Formula  Space group  System  Functional  Remark  Result  expt.
Mo-Ag compound MoAg₇  I4/mmm, no. 139  -  PBEsol  not the ground state; doubtful  mean atomic volume 16.8 Å3/atom  -
Sc-Ti-Ir compound ScTiIr₂  P4/mmm, no. 123  -  PET-OMat-S (machine-learned potential)  -  mean atomic volume 16.1 Å3/atom  -
Co-V compound CoV  Pm3̄m, no. 221  -  PBEsol  -  unit-cell parameter a 2.857 Å; mass density 7.827 g/cm³; average nearest-neighbor distance 2.474 Å; shortest bond length from V to its first coordination sphere 2.474 Å; maximum distance from V to its first-shell neighbors 2.474 Å  -
W2Ir3Co3  Pm  -  PET-OMat-S (machine-learned potential)  -  lowest zone-centre optic mode frequency (negative when imaginary) 87.83 1/cm  -
Lu-Pt-Al compound LuPt₂Al₂  P4/nmm, no. 129  -  r2SCAN  -  formation energy -1.18 eV atom⁻¹  -
Ta-Pd-Ag compound Ta₂Pd₄Ag₃  C2/m, no. 12  -  PET-OMat-S (machine-learned potential)  -  mean atomic volume 16.2 Å3/atom  -
BiGaO₂S  P4mm, no. 99  -  HSE06  -  theoretical VBM–CBM gap 2.42 eV  -
C₄H₁₂Br₄FeP  F4̄3m, no. 216  at 2 GPa  LDA  -  magnetic moment 0.23 μB per atom  -
Cd₂Hg₄S₃Se₃  P3m1, no. 156  -  Stillinger-Weber (force field)  -  G_VRH 25.47 GPa; Young's modulus E in the Hill approximation 66.85 GPa; elastic constant C11 96.30 GPa; elastic constant C12 44.08 GPa; elastic constant C13 38.82 GPa; elastic constant C33 98.49 GPa  -
C₄H₅BrAtN₃  P1̄, no. 2  -  HSE06+D3  doubtful  reciprocal of the direction-averaged inverse hole effective mass 5.226 m_e  -
Mg2ZrNi4Ge  P4/mmm  -  HSE06  -  bulk modulus B0 129 GPa  -
TaTiW2  Fm-3m  -  HSE06  -  theoretical VBM–CBM gap 0.00 eV  -
C₁₂H₁₀N₂Te₂  P1, no. 1  at 3 GPa  rVV10  -  mean atomic volume 10.2 Å3/atom  -
Ti-V-Mo-Pd compound Ti₃VMo₄Pd₄  P1̄, no. 2  -  PBEsol  -  polycrystalline longitudinal elastic wave velocity vl 5.876 km s⁻¹; transverse sound velocity vt of the polycrystalline aggregate 3.031 km s⁻¹; elastic Debye temperature θD 410.5 K  -
lithium silver chloride LiAg₂Cl₃  Cmmm, no. 65  -  r2SCAN  -  formation energy -1.08 eV atom⁻¹  -
Sb2RuFeO6  Cm  -3% uniaxial strain along [100]  CHGNet 0.3.0 (machine-learned potential)  doubtful: it relaxed to a cell whose proportions differ from the given one's by over 8%  mean atomic volume 14.4 Å3/atom  -
MnTe  F-43m  -1.5% biaxial strain in the (111) plane  PBEsol+SOC  -  magnetic moment 2.41 μB per atom  -
Hf-Cu-Sn compound HfCuSn  P6₃mc, no. 186  -  r2SCAN  -  formation energy -0.29 eV atom⁻¹  -
U-Pt-Sn compound UPt₂Sn  P6₃/mmc, no. 194  +1.6% equibiaxial strain in (0001)  r2SCAN  doubtful: the cell isn't fully relaxed  magnetic moment 0.49 μB per atom  -
Mg2ZrTiO6  P4/mmm  -  HSE06  -  theoretical smallest valence-to-conduction band gap at the same k-point 2.410 eV  -
Ti₈Si₂C₃N  Cm, no. 8  [001]–[010] shear strain: +4.5%  HSE06  -  theoretical VBM–CBM gap 0.00 eV  -
1T-HfSe₂  -  +4.5% [11̄00] uniaxial strain, lateral dimensions fixed  B1WC  -  theoretical VBM–CBM gap 1.33 eV  unstrained HfSe2 (P-3m1): band gap = 1.1 eV
U2PN2  I4/mmm  -  BEEF-vdW  -  theoretical VBM–CBM gap 0.00 eV  -
RaAgSF  P4/nmm, no. 129  under uniaxial strain of -1.5% in the [001] direction  PBEsol  -  CBM effective mass 0.26 m_e  -
cobalt boride CoB  Pnma, no. 62  -  LDA  -  DOS near EF (about ±0.2 eV) 0.186 states/eV per atom  -
Mn3Ge  I4/mmm  -  optB88-vdW  doubtful: it includes the strain energy of another functional's geometry  formation energy -0.05 eV atom⁻¹  -
Cu₂ZnSiS₃Te  P1, no. 1  -  PBEsol  -  mean atomic volume 19.5 Å3/atom  -
WTa₂S₄Se₂  P3m1, no. 156  -  r2SCAN+D3(BJ)  -  DOS near EF (about ±0.2 eV) 0.563 states/eV per atom  -
InAl2GaN3As  Pm  -  PET-OMat-S (machine-learned potential)  -  mean atomic volume 14.7 Å3/atom  -
beta-USi₂  P6/mmm, no. 191  -  PBEsol+SOC  -  magnetic moment 0.34 μB per atom  -
ordered Ga₀.₈₇₅Al₀.₁₂₅Te₀.₂₅Se₀.₇₅  P3m1, no. 156  -  mBEEF  -  CBM effective mass 0.47 m_e  -
C₉H₆FeO₈  P1̄, no. 2  at 1.5 GPa  PET-MAD-S 1.6+D3(BJ) (machine-learned potential)  without LO-TO splitting  highest Γ-point phonon frequency 3201 1/cm  -